We ran PBE+U on VMn2BiO7 (space group Cm) (-1% isotropic strain within the (001) plane) and found that its theoretical bandgap is 1.13 eV.

When B2 CoAl (space group Pm-3m) (-0.5% biaxial strain in the (110) plane) is calculated with EAM (force field), the frequency of the lowest Γ-point optical mode (negative values denote imaginary frequencies) is 372.5 cm⁻¹.

When HgScPd2 (space group Fm-3m) is calculated with SevenNet-l3i5 (machine-learned potential), the atomic volume is 17.9 A^3/atom.

We ran HSE06@PBE on Mo2S3Se (space group P3m1) (under uniaxial strain of +1% in the [1-100] direction, other dimensions fixed) and found that its theoretical bandgap is 1.16 eV. When Mo2S3Se (alloy, P63/mmc) is measured, the optical gap is 1.79 eV (1 layer, photoluminescence).

When a sheet of GaSe is calculated with PBE+D3(BJ), the electron effective mass m* is 0.16 m_0.

We ran DFT-PBEsol on TiSnBa2O6 (space group Amm2) (+1% isotropic strain within the (001) plane) and found that its longest center-to-vertex distance in the Ti coordination polyhedron is 1.969 Å and its strain perpendicular to the (001) plane is -0.596 %.

We ran DFT-PBE on Al2Ga2N3As (space group R3m) and found that its elastic stiffness coefficient c33 is 249.4 GPa and its elastic stiffness coefficient c44 is 17.41 GPa.

When TiHf2Pb3O9 (space group Pm) is calculated with TPSS, the atomic volume is 13.7 A^3/atom.